crystal; space group; system; method; volume [A^3/atom]; experiment
ScBiO3; R-3; -; DFT (LDA); 13.3; ScBiO3 (C2): volume = 13.73 Å³/atom (diffraction)
NaCsSeF6; P312; (0001)-plane biaxial strain: +2%; PET-MAD-S 1.6 (machine-learned potential); 20.5; -
Hf3S4Se2; Cm; -; r²SCAN+D3(BJ); 23.4; -
AlCdSbS; R3m; -; DFT-r2SCAN; 27.4; -
stannite-type CdCu2GeTe4; -; -; DFT-HSE06; 28.9; -
Zn3Pb2S2Se3; R3m; -; r²SCAN+rVV10; 26.4; -
NbAuAl; P-6m2; -; r²SCAN+rVV10; 16.7; -
InBiO3; Pna21; (010)-plane biaxial strain: +1.5%; DFT-HSE06; 14.4; unstrained InBiO3 (Pna21): volume = 13.99 Å³/atom (diffraction)
Al3P2As; P3m1; uniaxial strain ∥ [1-100]: +0.75%; DFT-PBEsol; 21.3; -
PtRu5; P-6m2; -; r²SCAN+rVV10; 13.7; -
BaCN2; R-3m; (0001)-plane biaxial strain: -1%; DFT-HSE06; 20.2; -
InHf2N; P63/mmc; (11-20)-plane biaxial strain: +2%; DFT-PBEsol; 16.9; -
ZnPbO2; Pnma; at 8 GPa; DFT-PBEsol; 13.0; -
B5P2AsBi2; C2; -; PET-OMat-S (machine-learned potential); 15.3; -
C; R-3m; -; r²SCAN+rVV10; 8.9; C (Fd-3m): volume = 5.67 Å³/atom (323 K, diffraction)
CrRh; Pmma; at 2 GPa; DFT-PBEsol; 12.3; -
ZnCu2SiSe2Te2; Fmm2; uniaxial strain ∥ [001]: -2%; PET-OMAD-S (machine-learned potential); 23.3; -
V2Pd; P4/nmm; at 2 GPa; DFT-HSE06; 13.5; -
SnGe5N8; F-43m; (001)-plane biaxial strain: -1.6%; DFT (LDA); 10.0; -
In2Ca3O6; I4/mmm; -; MACE-MPA-0 (machine-learned potential); 15.2; -
RhV; Cmmm; -; HISS; 13.1; RhV (P4/mmm): volume = 13.58 Å³/atom (diffraction)
Ti2NbTa3C6; P3m1; -; DFT-r2SCAN; 10.8; -
TlPd7; I4/mmm; -; PET-OMAD-S (machine-learned potential); 15.3; -
Sn3GeTe4; Pm-3m; -; DFT-PBEsol; 29.5; -